DFT results

crystal & space group & expt. & method & result \\
\hline
HfCd2 & Fd-3m & - & r2SCAN & ν (Hill average) 0.285; polycrystalline longitudinal sound velocity 3.983 km s⁻¹; polycrystalline shear wave velocity 2.184 km s⁻¹; elastic-constant Debye temperature T_D 264.5 K \\
β-GaN & - & Knoop hardness = 1830 kgf/mm² (zincblende); GaN (P63mc): Poisson's ratio = 0.23 (biaxial strain, survey of literature data, x-ray lattice strain), longitudinal speed of sound = 7.799 km/s (single crystal, average of measured single-crystal elastic constants), transverse speed of sound = 4.444 km/s (single crystal, average of measured single-crystal elastic constants), Debye temperature = 600 K (298 K) & PBEsol & ν (Hill average) 0.262; theoretical Vickers hardness (H_v, empirical model) 16.09 GPa; polycrystalline longitudinal sound velocity 7.350 km s⁻¹; polycrystalline shear wave velocity 4.174 km s⁻¹; elastic-constant Debye temperature T_D 614.5 K \\